BaSrNF (No. 160) by DFT (PBEsol) → E$_{form}$ -1.88 eV per atom
MgGeN2O8 (C2/m) by DFT (PBEsol) → E$_{form}$ -0.77 eV per atom
CdHfF6 (Fm-3m), at 16 GPa by r2SCAN meta-GGA → lattice parameter along the a axis 8.042 Å, volumetric mass density 5.172 g cm⁻³, average nearest-neighbor distance 1.958 Å, ⟨d⟩ from the Hf site to its 6 NNs 1.941 Å
PdSiS$_{4}$ (No. 12) by r2SCAN+D3(BJ) → calculated min. direct gap 1.021 eV
Li$_{3}$YAs$_{2}$ (No. 12) by HSE06 hybrid DFT → lattice parameter along the a axis 7.296 Å, cell length b 4.215 Å, cell parameter along the c axis 6.764 Å, volumetric mass density 4.144 g cm⁻³, average nearest-neighbor distance 2.618 Å, average distance between Y and its 6 nearest neighbours 2.969 Å
MgRhZn (No. 74) by DFT-LDA → atomic volume 15.0 Å³/atom
In2GaBSb2P2 (Pmm2) by HSE06 hybrid DFT → atomic volume 24.3 Å³/atom
Ag2GaAlS4 (I-4) by DFT-LDA → lowest zone-center optical phonon frequency (negative if imaginary) 36.61 cm⁻¹
CaGe2O5 (P-1), -1% biaxial strain in the (100) plane by r2SCAN meta-GGA (remark: without LO-TO splitting) → highest optical phonon frequency at Γ 894 cm⁻¹
Hg$_{2}$ZnCd$_{3}$Se$_{6}$ (No. 1) by PET-OMat-S (machine-learned potential) → atomic volume 29.1 Å³/atom
Cu3AuF8 (C2/m) by rVV10 (remark: not the ground state) → E$_{form}$ -1.44 eV per atom
SrV2O6 (C2/m) by r2SCAN+D3(BJ) → lowest zone-center optical phonon frequency (negative if imaginary) 93.38 cm⁻¹, average ε$_{∞}$ 4.663, n$_{avg}$ (long-wavelength limit, mean over directions) 2.159
Co$_{2}$NiSi$_{3}$ (No. 12) by HISS+SOC → atomic volume 10.6 Å³/atom
GaAl2N3 (P4/nmm), -2.4% biaxial strain in the (110) plane by HSE06 hybrid DFT → calculated band gap E$_{g}$ 3.79 eV [experiment: GaAl2N3 (alloy, P63mc): band gap = 4.87 eV (film, optical transmittance and reflectance)]
Ga$_{4}$SSe$_{3}$Te$_{2}$ (No. 160) by r2SCAN+D3(BJ) → E$_{form}$ -0.43 eV per atom
Sc$_{2}$TeS (No. 160), +2% biaxial strain in the (11-20) plane, other dimensions held by DFT (PBEsol) → lowest zone-center optical phonon frequency (negative if imaginary) 134.0 cm⁻¹
LaPd$_{4}$Zn (No. 65), -3% biaxial strain in the (100) plane by SCAN → density of electronic states g(E) within roughly 0.2 eV on either side of the Fermi level 0.336 states/eV per atom
Ba4CaSe5 (R-3m) by MACE-MPA-0 (machine-learned potential) → G$_{Hill}$ 23.47 GPa, Hill Young's modulus E$_{H}$ 59.02 GPa, stiffness matrix element C11 70.02 GPa, stiffness matrix element C12 24.61 GPa, stiffness matrix element C13 27.84 GPa, stiffness matrix element C33 64.42 GPa
Ca$_{2}$N$_{2}$Cl (No. 15) by HISS (remark: doubtful: a missing or small moment may come from starting with too little spin, or none) → density of electronic states g(E) within roughly 0.2 eV on either side of the Fermi level 0.120 states/eV per atom
SrLaNi₂N₂ (P4̄m2, no. 115) by vdW-DF-cx → magnetic moment per atom 0.05 μ_B/atom
Li$_{2}$HgI$_{4}$ (No. 121), at 0.5 GPa by r2SCAN+rVV10 → atomic volume 34.4 Å³/atom
Al$_{4}$Se$_{3}$S$_{2}$ (No. 12), on the lattice of In4Se3S2 by BEEF-vdW → density of electronic states g(E) within roughly 0.2 eV on either side of the Fermi level 0.309 states/eV per atom
ScInPbCl$_{6}$ (No. 149), on the lattice of ScInPbBr6 by HSE06+BSE → E$_{B}$ of the lowest-lying direct exciton 1.356 eV, optical gap (lowest bright exciton) 3.567 eV, refractive index at 589 nm including excitonic effects 2.048
Cs₂NaAlCl₆ (Fm3̄m, no. 225) by DFT (PBEsol) → atomic volume 26.5 Å³/atom
In$_{7}$AsSb$_{6}$ (No. 160) by r2SCAN meta-GGA → calculated band gap E$_{g}$ 0.00 eV
PtNi$_{5}$Sn$_{2}$ (No. 139) by r2SCAN meta-GGA → atomic volume 13.3 Å³/atom
Cu2InGaSe4 (I-42m) by r2SCAN meta-GGA (remark: without LO-TO splitting) → highest optical phonon frequency at Γ 251 cm⁻¹
BaZnBiF (No. 129) by HSEsol → calculated band gap E$_{g}$ 0.00 eV
CsNaLi$_{2}$Te$_{2}$ (No. 99) by PET-OMat-S (machine-learned potential) (remark: without LO-TO splitting) → highest optical phonon frequency at Γ 340 cm⁻¹
NbGaPd$_{2}$ (No. 22) by DFT (PBEsol) (remark: doubtful: the cell and its end members may not have kept one structure) → excess enthalpy over a mechanical mixture of I4/mmm NbPd$_{3}$ and I4/mmm NbGa$_{3}$ 32.80 meV atom⁻¹
CoPt3 (R-3m) by r2SCAN meta-GGA (remark: without LO-TO splitting) → highest optical phonon frequency at Γ 271 cm⁻¹
MgAlGaO$_{4}$ (No. 36) by HSE06 hybrid DFT → average distance between Ga and its 6 nearest neighbours 1.992 Å